Computed values

hexagonal GaV$_{4}$C$_{3}$ [#194], dilute Ge impurity by r2SCAN -> C-site substitutional solution enthalpy of Ge 4.02 eV, E$_{sol}$(Ge_C) at the solubility limit 4.02 eV, relaxation volume of Ge on the C site 12.0 Å^3
monoclinic CaTe$_{2}$O$_{5}$ [#14] by HSE06 -> calculated minimum direct energy gap 4.71 eV
monoclinic SnCdAg$_{2}$SeS$_{3}$(001) surface [#8] by r2SCAN+rVV10 (remark: may be polar) -> surface energy 1.0 J/m2
tetragonal SnCdAg$_{2}$Te$_{4}$ [#121], start: HSE06 by GW (G0W0@HSE06) -> calculated band gap 0.8 eV
triclinic Cr$_{7}$PtMn$_{16}$O$_{32}$ [#2] by HSE06 -> theoretical density 5.30 g/cm3
InSbO3 [R-3] by r2SCAN+rVV10 -> theoretical density 5.53 g/cm3, signed distance to the hull of all other phases (positive above) 280 meV atom⁻¹, cohesive energy 4.17 eV atom⁻¹
Nd2Zn15Ge2 [R-3m] by r2SCAN -> compression modulus 88 GPa
monoclinic W$_{2}$HoLiO$_{8}$ [#13] by r2SCAN -> average volume per atom 12 Å³/atom
monoclinic Ga$_{5}$CuSe$_{8}$ [#5] by r2SCAN+rVV10 -> calculated band gap 0.8 eV
cubic GaZnTi$_{6}$(211) surface [#200] by r2SCAN -> surface energy 2.0 J/m2
CsCl-type MgY(110) surface by r2SCAN+rVV10 -> WF 3.7 eV
tetragonal Ti$_{4}$N$_{5}$(001) surface [#87] by RPBE (remark: on (001), O next to Ti, H to N and Ti) -> activation barrier E$_{a}$ for H$_{2}$O(ads) dissociation calculated with the RPBE functional 0.29 eV, DFT-RPBE transition state energy for dissociative chemisorption of H$_{2}$O -0.12 eV
tetragonal HgMgSi$_{2}$As$_{4}$ [#82] by HSEsol -> ΔE$_{f}$ -0.2 eV atom⁻¹
monoclinic Ga$_{5}$P$_{3}$Te$_{3}$ [#7] by a search for surface states (r2SCAN) (remark: a narrow gap among heavy atoms, without spin-orbit coupling) -> calculated part of the energy gap E$_{g}$ taken up by surface states 0.04 eV, calculated extent of occupied surface states into the band gap 0.00 eV, calculated in-gap extent of unoccupied surface states below the bulk CBM 0.04 eV
Na3MoCl6 [P-31c] by r2SCAN+rVV10 -> G-modulus 9 GPa, modulus of elasticity in tension 25 GPa
BaF2 [P63/mmc] by r2SCAN+U ΔSCF, scaled to measurement (remark: in a strongly distorted host) -> estimated position of the lowest-energy 4f–5d absorption of trivalent cerium 4.82 eV
monoclinic PtFeSb$_{4}$ [#10] by r2SCAN -> G-modulus 51 GPa, modulus of elasticity in tension 130 GPa
rhombohedral La$_{2}$C(10$\bar{1}$7) surface [#166] by r2SCAN+rVV10 -> surface energy 0.8 J/m2
Rb4MgF6 [R-3c] by r2SCAN+rVV10 -> ΔE$_{f}$ -3.2 eV atom⁻¹
monoclinic TiGeTe$_{4}$ [#10] by r2SCAN+rVV10 -> net magnetic moment μ 0.0 Bohr magnetons per atom
orthorhombic Pr$_{3}$SiS$_{2}$ [#71], without spin polarization by r2SCAN+rVV10 -> average volume per atom 26 Å³/atom
trigonal ScAgSe$_{2}$ [#164] by HSE06 -> ΔE$_{f}$ -1.3 eV atom⁻¹
monoclinic Al$_{2}$InAs$_{3}$ [#9], start: r²SCAN by GW (G0W0@r2SCAN) -> calculated band gap 2.2 eV
rooseveltite (bismuth(III) arsenate) by r2SCAN -> calculated band gap 3.9 eV
monoclinic Sn$_{16}$FeCu$_{12}$Ca$_{3}$O$_{48}$ [#8] by HSE06 -> average volume per atom 11 Å³/atom
hexagonal Sn$_{3}$SrO$_{4}$ [#190] by HSE06 -> net magnetic moment μ 0.0 Bohr magnetons per atom
rhombohedral HfSc$_{4}$N$_{4}$ [#166] by r2SCAN -> theoretical density 5.91 g/cm3, signed distance to the hull of all other phases (positive above) 47 meV atom⁻¹, cohesive energy 6.53 eV atom⁻¹, total DOS at the Fermi energy 0.36 per eV per atom
trigonal ZnNi$_{2}$Si$_{2}$(02$\bar{2}$1) surface [#164], without spin polarization by r2SCAN -> surface energy 1.5 J/m2
tetragonal lanthanum oxytelluride(105) surface [#139] by r2SCAN -> surface energy 0.8 J/m2
BiKP₂S₆ [P2₁, #4] by r2SCAN+rVV10 -> average volume per atom 24 Å³/atom [experimental value: volume = 24.25 Å³/atom (293 K, diffraction)]
orthorhombic V$_{3}$Ti [#71] by r2SCAN -> average volume per atom 15 Å³/atom
tetragonal Nb$_{5}$Sb$_{4}$ [#87] by r2SCAN+rVV10 -> ΔE$_{f}$ -0.4 eV atom⁻¹